Computed values

Within PBE+rVV10L, InSe (R3m) is found to have a theoretical minimum direct band gap of 0.275 eV. Measurements on it find a smallest direct gap of 1.35 eV (rhombohedral). Within r²SCAN, orthorhombic ordered TiSi0.75Ge0.25 (Cmmm) (+3.6% shear deformation between [010] and [001]) is found to have an average DOS within approximately ±0.2 eV of the Fermi level of 0.489 states/eV per atom. Within GLLB-SC, an atomically thin sheet of Bi2STe2 (+4% equibiaxial in-plane strain) is found to have an effective mass of electrons of 0.11 mₑ. orthorhombic Nb3O8V (Cmmm) (under uniaxial strain of -3% in the [010] direction) was studied in SevenNet-0 (machine-learned potential) (remark: not the ground state), where its volume per atom equals 12 Å³/atom. rhombohedral GaInO3 (R3c) (+3% biaxial strain parallel to (0001)) was studied in GGA-PBEsol, where its hole conductivity effective mass (directional harmonic mean) equals 1.687 mₑ, its strain energy per atom equals 22.45 meV atom⁻¹ and its mean in-plane stress σ_∥ (positive = tensile) equals 10.76 GPa. cubic HgNi3O4 (Pm-3n) was studied in r²SCAN, where its average DOS within approximately ±0.4 eV of the Fermi level equals 0.343 states/eV per atom. Within GGA-PBEsol, Pb2ZrRuO6 (Fm-3m) is found to have a calculated density of 8.928 g/cm3, a mean NN distance of 2.148 Å, an a-axis lattice constant of 8.056 Å and an average nearest-neighbor distance at the 6-coordinate Ru site of 1.959 Å. Within GGA-PBEsol, orthorhombic potassium stannate (Pnma) is found to have a d_max from K to its first coordination shell of 3.037 Å. Within SevenNet-0 (machine-learned potential), trigonal Co2Ni2PdPt (P3m1) (under uniaxial strain of -0.8% in the [0001] direction) is found to have a strain energy per atom of 0.771 meV atom⁻¹ and an applied uniaxial stress (σ > 0 for tension) of -2.409 GPa. Within GGA-PBE, hexagonal ClNZr2 (P-6m2) is found to have a formation energy of -1.1 eV/atom. Within r²SCAN, Sn2SiC (Cm) (on the lattice of Ge2SiC) (remark: doubtful) is found to have an average DOS within approximately ±0.2 eV of the Fermi level of 0.290 states/eV per atom. tetragonal ordered Cd0.5Hg0.5Se (P-4m2) (+1% (001) biaxial strain, out-of-plane dimension fixed) was studied in Stillinger-Weber (force field), where its lowest zone-centre optic mode frequency (negative when imaginary) equals 81.87 cm^-1. Within GGA-PBE, rhombohedral CN4Ti5 (R-3m) (at the lattice parameters of Zr5CN4) is found to have a mean NN distance of 2.284 Å and an average nearest-neighbor distance at the 6-coordinate Ti site of 2.311 Å. Pb4SSe3 (Pmm2) was studied in rev-vdW-DF2, where its calculated density equals 7.952 g/cm3, its mean NN distance equals 3.029 Å, its a-axis lattice constant equals 4.320 Å, its unit-cell parameter b equals 12.27 Å, its lattice constant c equals 4.325 Å and its average nearest-neighbor distance at the 3-coordinate Pb site equals 3.038 Å. corundum-type In2O3 (R-3c) was studied in GGA-PBEsol, where its volume per atom equals 13 Å³/atom. Measurements on In2O3 (R-3c) find a volume of 12.61 Å³/atom (diffraction). Within rev-vdW-DF2, trigonal B2NP (P-3m1) (remark: without LO-TO splitting) is found to have a highest phonon wavenumber at q = 0 (without LO–TO splitting) of 729 cm^-1. Within GGA-PBE, YSc3Al3N7 (R3m) is found to have a theoretical band-gap energy of 0.3 eV. trigonal AsGa3Sb2 (P3m1) was studied in GGA-PBE (remark: doubtful), where its average DOS within approximately ±0.2 eV of the Fermi level equals 0.038 states/eV per atom. Within PBE+D3(BJ), InGa3Se3S (P3m1) is found to have a formation energy of -0.6 eV/atom. Within GGA-PBEsol, BiOBr (Pnma) (+1.5% biaxial strain in the (001) plane) is found to have an effective mass of electrons of 0.60 mₑ. Within HSE06@PBE, GaAl2N3 (Cm) (-2.4% uniaxial strain along [100]) is found to have a theoretical minimum direct band gap of 4.505 eV. Measurements on GaAl2N3 (alloy, P63mc) find a band gap of 4.87 eV (film, optical transmittance and reflectance). Within PET-OMat-S (machine-learned potential), W2PtGe5 (P4/mmm) is found to have an elastic constant C11 of 83.75 GPa, an elastic constant C12 of 162.3 GPa, an elastic constant C13 of 133.1 GPa, an elastic constant C33 of 153.4 GPa and an elastic constant C44 of 6.93 GPa. Within PBE0@PBE, trigonal Bi3GeS7Sb (P3m1) is found to have a theoretical band-gap energy of 1.5 eV. Within r²SCAN, tetragonal HfO4Sn (P-4m2) is found to have a theoretical band-gap energy of 2.3 eV. Within GGA-PBEsol, monoclinic Mo3N4Nb (C2/m) is found to have a volume per atom of 10 Å³/atom. triclinic ordered Zr0.25Ti0.75O2 (P1) was studied in GGA-PBEsol, where its calculated density equals 4.941 g/cm3, its mean NN distance equals 1.920 Å, its a-axis lattice constant equals 4.878 Å, its unit-cell parameter b equals 4.950 Å, its lattice constant c equals 5.120 Å and its average nearest-neighbor distance at the 7-coordinate Ti site equals 2.042 Å. rhombohedral ordered NiGe0.25Si0.75 (R3) (under uniaxial strain of +1.2% in the [1-100] direction) was studied in DFT-LDA, where its average DOS within approximately ±0.2 eV of the Fermi level equals 0.332 states/eV per atom, its strain energy per atom equals 0.693 meV atom⁻¹ and its applied uniaxial stress (σ > 0 for tension) equals 1.730 GPa. tetragonal HfO6Pb2Ti (I4mm) (-2% biaxial strain parallel to (100)) was studied in r²SCAN, where its theoretical band-gap energy equals 2.6 eV. Within revPBE, AuScO2 (P63/mmc) (+3% biaxial strain in the (0001) plane, other dimensions held) is found to have an effective mass of electrons of 0.61 mₑ. rhombohedral ordered Ta0.5Nb0.5C (R-3m) (+2.25% [0001] uniaxial strain, lateral dimensions fixed) was studied in r²SCAN, where its average DOS within approximately ±0.2 eV of the Fermi level equals 0.334 states/eV per atom, its mean Fermi velocity ⟨v_F⟩ equals 7.567 10⁵ m/s, its strain energy per atom equals 9.719 meV atom⁻¹ and its applied uniaxial stress (σ > 0 for tension) equals 12.23 GPa. monoclinic AlGa2In3S3Se3 (Cm) was studied in PET-MAD-S 1.6+D3(BJ) (machine-learned potential), where its volume per atom equals 25 Å³/atom. Within GGA-PBEsol, tetragonal Ce2Cl2MnN2 (I4/mmm) (under uniaxial strain of +3% in the [001] direction) is found to have an average DOS within approximately ±0.2 eV of the Fermi level of 1.499 states/eV per atom, a spin polarization near the Fermi level of 61.39 %, a strain energy per atom of 1.143 meV atom⁻¹ and an applied uniaxial stress (σ > 0 for tension) of 0.817 GPa.